{"formula": "(100) Rh₃Pt surface", "sg": "#139", "case": "7.6 Å thick", "xc": "BEEF-vdW", "E_vac − E_F [eV]": 5.46}
{"formula": "3R-gallium selenide", "case": "Ta_{Ga} (site 2 of 2), on 1 of 14 sublattice sites", "xc": "DFT (LDA)", "total magnetic moment per cell [μ_B]": 2, "largest local spin magnetic moment μ_spin [μ_B]": 1.020}
{"formula": "(100) YbNi₂Ge₂ surface", "sg": "#139", "case": "8.0 Å thick", "xc": "DFT (r2SCAN)", "calculated electronic band gap [eV]": 0.00, "measured": "bulk YbNi2Ge2 (I4/mmm): band gap 0 eV (a metal, no gap)"}
{"formula": "VZn₅Pt₃", "sg": "#44", "xc": "DFT-PBEsol", "net magnetization [μB per atom]": 0.15}
{"formula": "Ta₂RuSi₂", "sg": "#12", "case": "Cu_{Ru}, on 1 of 6 sublattice sites", "xc": "DFT-PBEsol", "ΔE_sub [eV]": 2.21}
{"formula": "(100) ordered In₀.₂Al₀.₈Sb surface", "sg": "#119", "case": "4.4 Å thick", "xc": "hybrid DFT (HSE06)", "average nearest-neighbor distance [Å]": 2.632, "film thickness measured between the outermost atomic centers [Å]": 3.021, "smallest interatomic separation [Å]": 2.608}
{"formula": "BaLa₂Te₄", "sg": "#63", "case": "Bi_{Te} (next to 2 Ba and 2 La), on 1 of 16 sublattice sites", "xc": "MS0", "calculated widest band gap in the vicinity of the Fermi level [eV]": 0.338, "calculated energy gap between occupied and unoccupied states [eV]": 0.338}
{"formula": "GdMn₂Si₂", "sg": "#139", "xc": "optPBE-vdW", "net magnetization [μB per atom]": 2.06, "measured": "saturation moment per atom 0.9 μB (tetragonal ThCr2Si2-type, 5 K, vibrating sample magnetometry)"}